DFT results

Task: estimate the hybrid DFT (HSE06) result for trigonal MnTiSb2 in #164 (with the lattice vectors of MnHfSb2).
Answer: polycrystalline shear wave velocity 2.397 km/s and Debye temperature from elastic constants 273.1 K

Q: What does DFT (PBEsol) give for OsP4 in C2221?
A: The polycrystalline shear wave velocity is 4.160 km/s and the Debye temperature from elastic constants is 551.1 K.

Task: estimate the DFT (PBEsol) result for rhombohedral SrIn in #166 (CuPt-type starting geometry).
Answer: polycrystalline shear wave velocity 1.382 km/s and Debye temperature from elastic constants 141.5 K

Task: estimate the DFT (PBEsol) result for Cs2AuAs in Cmcm.
Answer: polycrystalline shear wave velocity 0.980 km/s and Debye temperature from elastic constants 99.99 K

Task: estimate the DFT (PBEsol) result for orthorhombic Sc2Se2Te in #71.
Answer: polycrystalline shear wave velocity 2.492 km/s and Debye temperature from elastic constants 278.0 K

Task: estimate the DFT (r2SCAN) result for MnFe8Pt3Pd4 in P4mm.
Answer: polycrystalline shear wave velocity 2.603 km/s and Debye temperature from elastic constants 362.2 K

Task: estimate the DFT (PBEsol) result for cubic Rb2LiAlH6 in #225.
Answer: polycrystalline shear wave velocity 2.791 km/s and Debye temperature from elastic constants 394.1 K

Q: What does SevenNet-l3i5 (machine-learned potential) give for monoclinic ordered Mg0.5Zn0.5CuO2 in #5?
A: The polycrystalline shear wave velocity is 2.344 km/s and the Debye temperature from elastic constants is 350.3 K.

Task: estimate the DFT (r2SCAN) result for hexagonal VCoGe in #186.
Answer: polycrystalline shear wave velocity 3.243 km/s and Debye temperature from elastic constants 458.8 K

Experiment gives unstrained YCu (Pnma) a Debye temperature of 260 K (calorimetric, calorimetry 2-80 K).
Q: What does hybrid DFT (HSE06) give for orthorhombic YCu in #63 (with the lattice vectors of YAu)?
A: The polycrystalline shear wave velocity is 1.688 km/s and the Debye temperature from elastic constants is 195.9 K.

Task: estimate the DFT (r2SCAN) result for tetragonal Ni4Ag5 in #139.
Answer: polycrystalline shear wave velocity 2.098 km/s and Debye temperature from elastic constants 288.8 K

Task: estimate the DFT (r2SCAN) result for tetragonal Zr4FeCu3 in #123.
Answer: polycrystalline shear wave velocity 2.270 km/s and Debye temperature from elastic constants 295.0 K

Q: What does DFT (PBEsol) give for Ag2CdBr2I2 in P1?
A: The polycrystalline shear wave velocity is 0.996 km/s and the Debye temperature from elastic constants is 103.5 K.

Task: estimate the GFN1-xTB (tight binding) result for triclinic Ga4Al3As7 in #1.
Answer: polycrystalline shear wave velocity 2.516 km/s and Debye temperature from elastic constants 294.1 K

Q: What does PET-OMat-S (machine-learned potential) give for trigonal BaMnOsO6 in #162?
A: The polycrystalline shear wave velocity is 1.977 km/s and the Debye temperature from elastic constants is 265.7 K.

Task: estimate the DFT (PBEsol) result for La3Co7Pd2 in R-3m.
Answer: polycrystalline shear wave velocity 1.360 km/s and Debye temperature from elastic constants 184.4 K